Within HSE06, CuSbS₂ (Pnma, no. 62) (+0.5% [001] uniaxial strain) is found to have a calculated energy band gap of 1.54 eV. Experiment gives CuSbS2 (Pnma) an optical gap of 1.4 eV (taken as an indirect edge, at an unstated temperature, by diffuse reflectance, on a powder).
Within HSE06, Li₂O (Pn-3m, no. 224) is found to have a calculated energy band gap of 4.20 eV. Experimentally, Li2O (Fm-3m) has a band gap of 8.0 eV (single crystal).